First-principles data

Sc₃RhCo₂Ge₃ [Amm2, no. 38] by r2SCAN => cell volume per atom 15.5 Å3/atom
InGa₅TeSeS₄ [Cm, no. 8] by rev-vdW-DF2 => cell volume per atom 24.8 Å3/atom
Fe₂Zr₃Si₄ [C2/m, no. 12] by PBEsol => cell volume per atom 15.1 Å3/atom
Fe4Pt4Pd2MnNi5 [P2/m] by PET-OMat-S (machine-learned potential) => cell volume per atom 13.2 Å3/atom
Ag2In2SeTe3 [C2] by MS0 => cell volume per atom 32.0 Å3/atom
Rb₂NaMnO₄ [P2₁/m, no. 11] by r2SCAN => cell volume per atom 17.3 Å3/atom [measured: volume = 17.55 Å³/atom (293 K, diffraction)]
LaYSb [P4/nmm, no. 129] by r2SCAN => cell volume per atom 31.4 Å3/atom
gold (Au) [Fm3̄m, no. 225] by EAM (force field) => cell volume per atom 17.0 Å3/atom [measured: volume = 16.88 Å³/atom (293 K, diffraction)]
Cd4ZnHgSe5Te [Cm] by r2SCAN => cell volume per atom 28.9 Å3/atom
ordered AmAs₀.₅P₀.₅ [P4/mmm, no. 123] by rVV10 => cell volume per atom 25.5 Å3/atom
FeCoNiAu₃ [Pm, no. 6] by r2SCAN => cell volume per atom 14.5 Å3/atom
CaPdBN [P4/nmm, no. 129] by PET-MAD-S 1.6 (machine-learned potential) => cell volume per atom 13.4 Å3/atom